Calculated properties

In experiments on MoSi2 (I4/mmm), the work function is 4.5 eV. Calculations on beta-MoSi₂ (0001) (space group P6₂22) (6.6 Å film) with PW91 yield an electron work function of 4.19 eV. Measurements on MoTe2 (1T' (monoclinic), P21/m) find a work function of 4.5 eV (film, UPS). Calculations on a nanosheet of MoTe₂ (space group P2₁/m) (1 layer) with LDA yield an electron work function of 4.80 eV. In the lab, WSi2 (I4/mmm) shows a work function of 4.7 eV (approximate mid-value of reported values). With r2SCAN, we obtain for tetragonal WSi₂ (001) (15.7 Å film) an electron work function of 4.61 eV. With PBEsol, we obtain for Zr₂NbN₃ (101̄0) (space group P3̄m1) (8.3 Å film) an electron work function of 3.75 eV.